DFT results

## SnSi3 [Pmmn], neutral Sn vacancy, 32-atom cell
HSE06 hybrid DFT results
theoretical energy gap between occupied and unoccupied states: 0.000 eV

## WPt₅ (101̄0) surface [R32], 5.5 Å thick
HSE06 hybrid DFT results
remark: doubtful: it includes the strain energy of another functional's geometry
surface energy σ: 2.20 J/m²

## CoPt₂ (101̄0) surface [P6̄2m], 18.9 Å thick
DFT (PBEsol) results
theoretical band gap: 0.00 eV

## FeAl₅ [Pmma]
HSE06 hybrid DFT results
remark: doubtful: it includes the strain energy of another functional's geometry
formation energy: 0.03 eV per atom

## Ba2MnS3 [Pnma]
mBEEF results
remark: not the ground state
maximum spin magnetic moment on a single atom: 4.376 Bohr magnetons
experiment: ordered moment 3.38 μB (orthorhombic Pnma, single crystal, for Mn, 4 K, single-crystal neutron diffraction)

## Ti₂Ag [I4/mmm]
r²SCAN+D3(BJ) results
electronic density of states near the Fermi level (within about 0.2 eV): 0.616 states/eV per atom
average electron speed at the Fermi level: 3.685 10⁵ m/s

## PtNiCu6 [C2/m], (010) surface, 5.5 Å film
r2SCAN meta-GGA results
work function φ: 4.86 eV

## RbTlI₂ (101̄0) surface [R3̄m], 7.2 Å thick
r2SCAN meta-GGA results
IP: 4.66 eV